Simulation summary

When ordered Hf0.5Ti0.5Si2 in Amm2, no. 38 is calculated with r²SCAN+rVV10, the electronic density of states near the Fermi level (within about 0.2 eV) is 0.211 states/eV per atom.
We ran DFT-PBE on NbAl in R-3m, no. 166 and found that its electronic density of states near the Fermi level (within about 0.2 eV) is 0.735 states/eV per atom.
When Y2PTe2S in P-3m1, no. 164 is calculated with DFT-PBE, the electronic density of states near the Fermi level (within about 0.2 eV) is 0.977 states/eV per atom.
We ran revTPSS on ordered Ge1.5Si0.5C in P3m1, no. 156 (at 4 GPa) and found that its electronic density of states near the Fermi level (within about 0.2 eV) is 0.215 states/eV per atom.
When HfZrCN in R3m is calculated with DFT-PBEsol, the electronic density of states near the Fermi level (within about 0.2 eV) is 0.240 states/eV per atom and the average electron speed at the Fermi level is 8.584 10⁵ m/s.
We ran DFT (r2SCAN) on Al in R-3c, no. 167 and found that its electronic density of states near the Fermi level (within about 0.2 eV) is 0.391 states/eV per atom.
We ran DFT-PBEsol on LiAu3 in I4/mmm (+0.75% biaxial strain in the (001) plane) and found that its electronic density of states near the Fermi level (within about 0.2 eV) is 0.245 states/eV per atom and its average electron speed at the Fermi level is 10.57 10⁵ m/s.
We ran revPBE on Au in I4/mmm (remark: doubtful: it relaxed to a cell whose proportions differ from the given one's by over 8%) and found that its electronic density of states near the Fermi level (within about 0.2 eV) is 0.287 states/eV per atom, its average electron speed at the Fermi level is 13.92 10⁵ m/s, its second-order elastic constant C11 is 121.4 GPa, its second-order elastic constant C12 is 127.5 GPa, its second-order elastic constant C13 is 124.7 GPa and its second-order elastic constant C33 is 134.0 GPa.
When AuCuCd2Pb2 in F222, no. 22 (+1.5% uniaxial strain along [001]) is calculated with DFT-PBE, the electronic density of states near the Fermi level (within about 0.2 eV) is 0.351 states/eV per atom and the strain energy per atom is 0.467 meV atom⁻¹.
We ran DFT-PBE on ordered Ta0.5Nb0.5Si in R-3m, no. 166 (at 20 GPa) and found that its electronic density of states near the Fermi level (within about 0.2 eV) is 0.593 states/eV per atom.
We ran DFT (LDA) on InFeO3 in P63/mmc and found that its electronic density of states near the Fermi level (within about 0.2 eV) is 0.654 states/eV per atom, its spin polarization around the Fermi energy is -83.84 % and its largest atomic spin magnetic moment is 2.199 Bohr magnetons.
We ran DFT-PBE on Ni3CuBi2 in P-6m2, no. 187 (on the lattice of Ni3CuIn2) and found that its electronic density of states near the Fermi level (within about 0.2 eV) is 0.567 states/eV per atom.
We ran TPSS on Cu2TlSe2 in I4/mmm, no. 139 (on the lattice of Ag2TlSe2) and found that its electronic density of states near the Fermi level (within about 0.2 eV) is 0.676 states/eV per atom.
When MnFeCoNi5 in Pmm2, no. 25 (+2.4% biaxial strain in the (001) plane) is calculated with DFT-PBE, the electronic density of states near the Fermi level (within about 0.2 eV) is 0.745 states/eV per atom, the spin polarization around the Fermi energy is -22.70 % and the largest atomic spin magnetic moment is 3.072 Bohr magnetons.
When ordered Hf0.5Zr0.5N in P-3m1, no. 164 (+0.75% uniaxial strain along [11-20]) is calculated with DFT (r2SCAN), the electronic density of states near the Fermi level (within about 0.2 eV) is 0.259 states/eV per atom, the strain energy per atom is 0.911 meV atom⁻¹ and the uniaxial stress (+ tensile, − compressive) is 3.536 GPa.
When rock-salt GaP in Fm-3m is calculated with DFT (LDA), the electronic density of states near the Fermi level (within about 0.2 eV) is 0.556 states/eV per atom and the average electron speed at the Fermi level is 8.311 10⁵ m/s.
We ran LAK on CuScO2 in P4/mmm, no. 123 and found that its electronic density of states near the Fermi level (within about 0.2 eV) is 0.302 states/eV per atom and its average electron speed at the Fermi level is 5.092 10⁵ m/s.
We ran DFT (r2SCAN) on NiIn2O4 in I4/mmm, no. 139 and found that its electronic density of states near the Fermi level (within about 0.2 eV) is 0.099 states/eV per atom, its spin polarization around the Fermi energy is 27.29 % and its largest atomic spin magnetic moment is 1.450 Bohr magnetons.
We ran DFT (LDA) on TiGa in P4/mmm, no. 123 (on the lattice of MnGa) and found that its electronic density of states near the Fermi level (within about 0.2 eV) is 0.563 states/eV per atom and its average electron speed at the Fermi level is 4.950 10⁵ m/s.
We ran DFT (r2SCAN) on L10 ZnPd in P4/mmm and found that its electronic density of states near the Fermi level (within about 0.2 eV) is 0.204 states/eV per atom and its average electron speed at the Fermi level is 11.88 10⁵ m/s.
When B2 RuAl in Pm-3m is calculated with DFT (r2SCAN), the electronic density of states near the Fermi level (within about 0.2 eV) is 0.747 states/eV per atom and the average electron speed at the Fermi level is 5.859 10⁵ m/s.
When WReSe4 in P-6m2, no. 187 (at 2 GPa) is calculated with PBE+D3(BJ), the electronic density of states near the Fermi level (within about 0.2 eV) is 0.521 states/eV per atom and the largest atomic spin magnetic moment is 0.000 Bohr magnetons.
When Co in Fm-3m, no. 225 (-1.2% biaxial strain in the (001) plane) is calculated with PW91, the electronic density of states near the Fermi level (within about 0.2 eV) is 1.181 states/eV per atom, the average electron speed at the Fermi level is 3.701 10⁵ m/s, the spin polarization around the Fermi energy is -73.91 % and the largest atomic spin magnetic moment is 1.727 Bohr magnetons. Measurements on Co (cubic close-packed (fcc), nanocrystalline, Fm-3m) find an ordered moment of 1.8 μB (film, 21.6 nm, for Co, 300 K, SQUID magnetometry).
We ran DFT (r2SCAN) on Cr2AlNbSe6 in R3, no. 146 (+1.5% biaxial strain in the (0001) plane) and found that its electronic density of states near the Fermi level (within about 0.2 eV) is 0.252 states/eV per atom, its spin polarization around the Fermi energy is -95.77 % and its largest atomic spin magnetic moment is 2.927 Bohr magnetons.